Calculated properties

Crystal & Symmetry & experiment & Theory & Remark & Formation energy from the elements [eV per atom] \\
\hline
PbSi3C3Sn & Pm & - & DFT (PBE) & - & 0.29 \\
Mg$_{6}$AsP$_{2}$Br$_{3}$ & No. 155 & - & DFT (PBE) & - & -0.77 \\
Al$_{5}$PAs$_{3}$Sb & No. 160 & - & DFT (PBE) & doubtful: it includes the strain energy of another functional's geometry & -0.43 \\
Ta$_{2}$W$_{2}$GeSi$_{7}$ & No. 8 & - & DFT (r2SCAN) & - & -0.30 \\
cubic ceric oxide & - & formation enthalpy = -1088.7 kJ/mol (298 K) & MACE-MPA-0 (machine-learned potential) & - & -3.62 \\
Fe$_{3}$CoNi$_{3}$ & No. 44 & - & DFT (PBEsol) & - & 0.01 \\
PdTa2S3Se3 & Cm & - & optB88-vdW & doubtful: it includes the strain energy of another functional's geometry & -0.83 \\
YAl$_{3}$P$_{2}$N$_{2}$ & No. 8 & - & vdW-DF-C09 & - & -1.06 \\
Si6Sn3GeC2 & P3 & - & DFT (PBEsol) & - & 0.19 \\
B20 CoSi & P213 & formation enthalpy = -100 kJ/mol (298 K) & SCAN & doubtful: it includes the strain energy of another functional's geometry & -0.54 \\
NaO$_{3}$Br & No. 198 & formation enthalpy = -334.1 kJ/mol, or -0.6925 eV/atom (298.15 K, National Bureau of Standards evaluation of thermochemical measurements) & PBE+D4 & - & -0.60 \\
ScIn$_{2}$N$_{3}$ & No. 36 & - & DFT (PBE) & - & -0.49 \\